DFT results

Q: What does DFT (PBEsol) give for beta-Zr in Im-3m?
A: The density of states within about 0.2 eV of the Fermi energy is 1.650 states/eV per atom, the mean carrier speed at the Fermi energy is 4.222 10⁵ m/s, the orientationally averaged unscreened plasma frequency is 6.647 eV, the ⟨ρλ⟩ (orientational average) is 5.569 10⁻¹⁶ Ω m² and the E − E_hcp is 63.55 meV atom⁻¹.

Q: What does DFT (PBEsol) give for orthorhombic PtAg3 intermetallic in Pmmm?
A: The density of states within about 0.2 eV of the Fermi energy is 0.346 states/eV per atom, the mean carrier speed at the Fermi energy is 7.780 10⁵ m/s, the polycrystalline shear modulus in the Voigt-Reuss-Hill approximation is 44.47 GPa, the Hill-averaged Young's modulus is 121.6 GPa, the orientationally averaged unscreened plasma frequency is 6.435 eV and the ⟨ρλ⟩ (orientational average) is 10.85 10⁻¹⁶ Ω m².

Task: estimate the r2SCAN meta-GGA result for tetragonal NaAlGa intermetallic in P4/nmm (fixed NaAlSi cell).
Answer: density of states within about 0.2 eV of the Fermi energy 0.376 states/eV per atom

Q: What does DFT (PBEsol) give for In2AlN2Sb in I-4m2?
A: The density of states within about 0.2 eV of the Fermi energy is 0.315 states/eV per atom.

Q: What does DFT (PBE) give for B1 titanium carbide (+1.6% equibiaxial strain in (001), other strain components zero)?
A: The density of states within about 0.2 eV of the Fermi energy is 0.150 states/eV per atom and the mean carrier speed at the Fermi energy is 5.687 10⁵ m/s.

Task: estimate the DFT (PBEsol) result for CsCl-type rhodium aluminide (uniaxial strain ε = -1.5% along [111]).
Answer: density of states within about 0.2 eV of the Fermi energy 0.254 states/eV per atom, mean carrier speed at the Fermi energy 5.326 10⁵ m/s, orientationally averaged unscreened plasma frequency 4.918 eV, unscreened plasma energy in the basal plane 4.924 eV, free-carrier plasma energy in the c direction 4.908 eV and ⟨ρλ⟩ (orientational average) 17.00 10⁻¹⁶ Ω m²

Q: What does r2SCAN meta-GGA give for tetragonal TiRhAl2 intermetallic in P4/mmm?
A: The density of states within about 0.2 eV of the Fermi energy is 0.684 states/eV per atom, the mean carrier speed at the Fermi energy is 4.036 10⁵ m/s, the polycrystalline shear modulus in the Voigt-Reuss-Hill approximation is 72.88 GPa, the Hill-averaged Young's modulus is 189.5 GPa, the elastic stiffness constant C11 is 223.6 GPa and the elastic stiffness constant C12 is 139.7 GPa.

Task: estimate the r2SCAN meta-GGA result for fluorite-type lanthanum dihydride (under biaxial strain of +2% in the (001) plane).
Answer: density of states within about 0.2 eV of the Fermi energy 0.310 states/eV per atom, mean carrier speed at the Fermi energy 5.256 10⁵ m/s, orientationally averaged unscreened plasma frequency 3.921 eV, unscreened plasma energy in the basal plane 3.850 eV, free-carrier plasma energy in the c direction 4.059 eV and ⟨ρλ⟩ (orientational average) 17.54 10⁻¹⁶ Ω m²
In experiments on LaH2 (Fm-3m), the plasma energy is 3.88 eV (film, ellipsometry).

Task: estimate the DFT (PBE) result for L12 TaCo3 (+2% strain along the [001] axis, no transverse cell relaxation).
Answer: density of states within about 0.2 eV of the Fermi energy 1.038 states/eV per atom, mean carrier speed at the Fermi energy 2.365 10⁵ m/s, strain energy Es 5.415 meV atom⁻¹ and σ (uniaxial, tension positive) 7.104 GPa

Q: What does DFT (PBE) give for rocksalt tantalum carbide in Fm-3m (at a pressure of 4 GPa)?
A: The density of states within about 0.2 eV of the Fermi energy is 0.311 states/eV per atom and the mean carrier speed at the Fermi energy is 9.768 10⁵ m/s.

Q: What does SCAN give for cubic ReO3 in Pm-3m (at 20 GPa) (remark: doubtful)?
A: The density of states within about 0.2 eV of the Fermi energy is 0.194 states/eV per atom.

Task: estimate the PW91+SOC result for antifluorite magnesium stannide (under biaxial strain of -1% in the (001) plane).
Answer: density of states within about 0.2 eV of the Fermi energy 0.090 states/eV per atom

Q: What does DFT (PBE) give for tetragonal RhPtAgAl3 intermetallic in P4mm?
A: The density of states within about 0.2 eV of the Fermi energy is 0.369 states/eV per atom.

Task: estimate the DFT (PBEsol) result for tetragonal iridium oxide in P42/mnm.
Answer: density of states within about 0.2 eV of the Fermi energy 0.475 states/eV per atom

Q: What does DFT (PBEsol) give for cubic lithium metal in Fm-3m (+3.6% equibiaxial strain in (110), other strain components zero)?
A: The density of states within about 0.2 eV of the Fermi energy is 0.502 states/eV per atom, the mean carrier speed at the Fermi energy is 8.039 10⁵ m/s, the orientationally averaged unscreened plasma frequency is 6.489 eV, the ⟨ρλ⟩ (orientational average) is 9.953 10⁻¹⁶ Ω m², the strain energy Es is 4.671 meV atom⁻¹ and the direction-averaged in-plane stress σip (positive for tension) is 0.987 GPa.
Measurements on unstrained Li (Im-3m) find a plasma energy of 6.4 eV (Drude fit to optical data).

Task: estimate the DFT (PBE) result for tetragonal NbRuAl2 intermetallic in I-4m2.
Answer: density of states within about 0.2 eV of the Fermi energy 0.544 states/eV per atom and mean carrier speed at the Fermi energy 3.662 10⁵ m/s

Q: What does DFT (PBEsol) give for hexagonal vanadium arsenide in P63/mmc?
A: The density of states within about 0.2 eV of the Fermi energy is 0.662 states/eV per atom, the mean carrier speed at the Fermi energy is 2.184 10⁵ m/s, the polycrystalline shear modulus in the Voigt-Reuss-Hill approximation is 89.90 GPa, the Hill-averaged Young's modulus is 226.9 GPa, the elastic stiffness constant C11 is 202.7 GPa and the elastic stiffness constant C12 is 96.41 GPa.

Q: What does DFT (PBEsol) give for antiperovskite La3AlN in Pm-3m?
A: The density of states within about 0.2 eV of the Fermi energy is 0.528 states/eV per atom, the polycrystalline shear modulus in the Voigt-Reuss-Hill approximation is 45.08 GPa, the Hill-averaged Young's modulus is 111.8 GPa, the elastic stiffness constant C11 is 145.8 GPa, the elastic stiffness constant C12 is 34.32 GPa and the elastic stiffness constant C44 is 39.10 GPa.

Task: estimate the MS2 result for half-Heusler TiNiSb.
Answer: density of states within about 0.2 eV of the Fermi energy 0.829 states/eV per atom and mean carrier speed at the Fermi energy 3.059 10⁵ m/s

Q: What does r2SCAN meta-GGA give for trigonal Hf2WCN2 in P3m1?
A: The density of states within about 0.2 eV of the Fermi energy is 0.502 states/eV per atom, the polycrystalline shear modulus in the Voigt-Reuss-Hill approximation is 178.7 GPa, the Hill-averaged Young's modulus is 443.8 GPa, the elastic stiffness constant C11 is 541.8 GPa, the elastic stiffness constant C12 is 170.8 GPa and the elastic stiffness constant C13 is 100.8 GPa.

Task: estimate the r2SCAN meta-GGA result for tetragonal copper dialuminide in P4/mmm.
Answer: density of states within about 0.2 eV of the Fermi energy 0.264 states/eV per atom, orientationally averaged unscreened plasma frequency 8.035 eV, unscreened plasma energy in the basal plane 7.559 eV, free-carrier plasma energy in the c direction 8.912 eV, ⟨ρλ⟩ (orientational average) 9.701 10⁻¹⁶ Ω m² and (ρλ)_ab 10.73 10⁻¹⁶ Ω m²

Q: What does LAK give for NaCl-type mercury sulfide?
A: The density of states within about 0.2 eV of the Fermi energy is 0.349 states/eV per atom and the mean carrier speed at the Fermi energy is 4.858 10⁵ m/s.

Task: estimate the DFT (PBEsol) result for trigonal Pt2Ga3 intermetallic in P-3m1 (under biaxial strain of +1.5% in the (0001) plane).
Answer: density of states within about 0.2 eV of the Fermi energy 0.226 states/eV per atom, orientationally averaged unscreened plasma frequency 5.219 eV, unscreened plasma energy in the basal plane 5.588 eV, free-carrier plasma energy in the c direction 4.388 eV, ⟨ρλ⟩ (orientational average) 16.44 10⁻¹⁶ Ω m² and (ρλ)_ab 14.94 10⁻¹⁶ Ω m²

Task: estimate the WC result for CoNiGe2 in P4/mmm.
Answer: density of states within about 0.2 eV of the Fermi energy 0.709 states/eV per atom, mean carrier speed at the Fermi energy 3.771 10⁵ m/s, degree of spin polarisation around EF -34.58 % and largest single-site spin moment (m_max) 0.437 Bohr magnetons

Task: estimate the TPSS result for Heusler HfCu2Al.
Answer: density of states within about 0.2 eV of the Fermi energy 0.298 states/eV per atom and mean carrier speed at the Fermi energy 7.687 10⁵ m/s

Q: What does DFT (PBEsol) give for trigonal Pb2ZnSTe2 in P-3m1?
A: The density of states within about 0.2 eV of the Fermi energy is 0.032 states/eV per atom, the polycrystalline shear modulus in the Voigt-Reuss-Hill approximation is 17.89 GPa, the Hill-averaged Young's modulus is 48.44 GPa, the elastic stiffness constant C11 is 75.85 GPa, the elastic stiffness constant C12 is 45.78 GPa and the elastic stiffness constant C13 is 43.67 GPa.

Task: estimate the DFT (PBE) result for PtCu3 in Pm-3m (at 12 GPa) (remark: doubtful).
Answer: density of states within about 0.2 eV of the Fermi energy 0.468 states/eV per atom and mean carrier speed at the Fermi energy 5.147 10⁵ m/s

Q: What does DFT (PBE) give for trigonal SbAuPdSn in P3m1?
A: The density of states within about 0.2 eV of the Fermi energy is 0.396 states/eV per atom and the mean carrier speed at the Fermi energy is 8.687 10⁵ m/s.

Q: What does vdW-DF give for H-phase Ti2AlC (under biaxial strain of -1% in the (0001) plane)?
A: The density of states within about 0.2 eV of the Fermi energy is 0.351 states/eV per atom.

Q: What does r2SCAN meta-GGA give for Heusler HfPd2Al in Fm-3m?
A: The density of states within about 0.2 eV of the Fermi energy is 0.547 states/eV per atom and the mean carrier speed at the Fermi energy is 4.950 10⁵ m/s.

Task: estimate the r2SCAN meta-GGA result for C11b TaNi2 (uniaxial strain ε = -1% along [110]).
Answer: density of states within about 0.2 eV of the Fermi energy 0.392 states/eV per atom, mean carrier speed at the Fermi energy 4.528 10⁵ m/s, orientationally averaged unscreened plasma frequency 4.330 eV and ⟨ρλ⟩ (orientational average) 13.16 10⁻¹⁶ Ω m²

Task: estimate the r2SCAN meta-GGA result for PtAg2 in P-3m1.
Answer: density of states within about 0.2 eV of the Fermi energy 0.339 states/eV per atom, mean carrier speed at the Fermi energy 9.368 10⁵ m/s, orientationally averaged unscreened plasma frequency 7.140 eV, unscreened plasma energy in the basal plane 7.728 eV, free-carrier plasma energy in the c direction 5.788 eV and ⟨ρλ⟩ (orientational average) 9.477 10⁻¹⁶ Ω m²